Computed values

When L12 scandium trialuminide (-3% biaxial strain in the (110) plane) is calculated with revPBE, the density of states within about 0.2 eV of the Fermi level is 0.333 states/eV per atom, the mean Fermi velocity is 6.850 10⁵ m/s, the energy relative to the unstrained cell is 20.07 meV/atom and the mean in-plane stress, positive in tension is -6.594 GPa.

We ran PBEsol on tetragonal AgAl3 (space group I4/mmm, #139) and found that its density of states within about 0.2 eV of the Fermi level is 0.329 states/eV per atom, its mean Fermi velocity is 13.30 10⁵ m/s, its Drude plasma energy (mean over directions) is 10.13 eV, its Drude plasma energy (in the basal plane) is 10.27 eV, its Drude plasma energy (along c) is 9.848 eV and its resistivity times mean free path, ρλ (mean over directions) is 6.743 10⁻¹⁶ Ω m².

When hexagonal ruthenium aluminide (space group P63/mmc, #194) is calculated with rev-vdW-DF2, the density of states within about 0.2 eV of the Fermi level is 0.700 states/eV per atom and the mean Fermi velocity is 4.438 10⁵ m/s.

When tetragonal LaPd2Ga2 (space group I4/mmm, #139) is calculated with r2SCAN+SOC, the density of states within about 0.2 eV of the Fermi level is 0.750 states/eV per atom.

We ran MS2 on A15 V3Sb (remark: doubtful) and found that its density of states within about 0.2 eV of the Fermi level is 0.419 states/eV per atom.

When AgCu2Sn (space group P-6m2) is calculated with r2SCAN, the density of states within about 0.2 eV of the Fermi level is 0.398 states/eV per atom and the mean Fermi velocity is 9.805 10⁵ m/s.

We ran PBEsol on trigonal Ti4V2CN (space group P-3m1, #164) and found that its density of states within about 0.2 eV of the Fermi level is 1.137 states/eV per atom.

We ran PBEsol on rocksalt yttrium monoselenide (space group Fm-3m, #225) (-2% biaxial strain in the (001) plane) and found that its density of states within about 0.2 eV of the Fermi level is 0.463 states/eV per atom, its mean Fermi velocity is 8.774 10⁵ m/s, its Drude plasma energy (mean over directions) is 6.732 eV, its Drude plasma energy (in the basal plane) is 6.794 eV, its Drude plasma energy (along c) is 6.608 eV and its resistivity times mean free path, ρλ (mean over directions) is 10.16 10⁻¹⁶ Ω m².

When trigonal ZrNbSi (space group P3m1, #156) is calculated with PBE, the density of states within about 0.2 eV of the Fermi level is 0.663 states/eV per atom, the mean Fermi velocity is 4.241 10⁵ m/s, the Drude plasma energy (mean over directions) is 4.290 eV, the Drude plasma energy (in the basal plane) is 4.708 eV, the Drude plasma energy (along c) is 3.301 eV and the resistivity times mean free path, ρλ (mean over directions) is 12.68 10⁻¹⁶ Ω m².

When fluorite-type LaH2 (space group Fm-3m) (-1% biaxial strain in the (001) plane) is calculated with r2SCAN, the density of states within about 0.2 eV of the Fermi level is 0.302 states/eV per atom, the mean Fermi velocity is 5.363 10⁵ m/s, the Drude plasma energy (mean over directions) is 3.996 eV, the Drude plasma energy (in the basal plane) is 4.033 eV, the Drude plasma energy (along c) is 3.921 eV and the resistivity times mean free path, ρλ (mean over directions) is 17.21 10⁻¹⁶ Ω m². Experiment gives LaH2 (Fm-3m) a plasma energy of 3.88 eV (film, ellipsometry).

When hcp ruthenium metal is calculated with r2SCAN, the density of states within about 0.2 eV of the Fermi level is 0.752 states/eV per atom and the mean Fermi velocity is 7.150 10⁵ m/s.

We ran LDA on tetragonal Ti2MoRu (space group P4/mmm, #123) and found that its density of states within about 0.2 eV of the Fermi level is 0.770 states/eV per atom and its mean Fermi velocity is 4.930 10⁵ m/s.

When Cu2RhAg (space group P3m1) (on the lattice of Ru2RhAg) is calculated with r2SCAN, the density of states within about 0.2 eV of the Fermi level is 0.725 states/eV per atom, the mean Fermi velocity is 4.248 10⁵ m/s, the Drude plasma energy (mean over directions) is 6.460 eV, the Drude plasma energy (in the basal plane) is 7.035 eV, the Drude plasma energy (along c) is 5.118 eV and the resistivity times mean free path, ρλ (mean over directions) is 8.233 10⁻¹⁶ Ω m².

We ran PBE on CrB (space group I41/amd) (on the lattice of WB) and found that its density of states within about 0.2 eV of the Fermi level is 0.849 states/eV per atom.

We ran PBEsol on hcp cadmium metal and found that its density of states within about 0.2 eV of the Fermi level is 0.284 states/eV per atom.

We ran LDA on rutile ruthenium oxide and found that its density of states within about 0.2 eV of the Fermi level is 0.542 states/eV per atom.